Calculated properties

At the PET-OMat-S (machine-learned potential) level, H4MgO2Cl2 (space group C2/m) (remark: doubtful: it relaxed to a cell whose proportions differ from the given one's by over 8%) shows a V/N of 14 Å³ per atom. When it is measured, the volume is 12.65 Å³/atom (298 K, diffraction).
At the DFT-r2SCAN level, Sc2Ti2O7 (space group C2/m) shows a unit-cell edge length a of 6.374 Å, a unit-cell parameter b of 8.923 Å, a cell parameter along the c axis of 5.182 Å, a crystal density of 3.410 g/cm³, an average distance from each atom to its closest neighbor of 1.876 Å and a conventional unit-cell parameter β of 100.3 deg.
At the DFT-PBEsol level, potassium hexafluoroiridate(IV) (space group P-3m1) (remark: without LO-TO splitting) shows a top zone-centre optical mode of 599 cm-1.
According to MACE-MPA-0+D3(BJ) (machine-learned potential), BeMg3O4 (space group P3m1) has a heat of formation of -2.7 eV/atom.
According to revPBE, GeSi2C2Sn (space group P3m1) (remark: doubtful: it includes the strain energy of another functional's geometry) has a heat of formation of 0.1 eV/atom.
At the DFT-PBE level, Al3P2As (space group I-4m2) shows an incompressibility of 77 GPa.
At the DFT-PBEsol level, magnesium monosulfide (space group P63mc) shows an electron band mass of 0.25 m₀.
At the optB88-vdW level, Lu2S2Se (space group P-3m1) shows a calculated direct gap Eg,dir of 1.862 eV.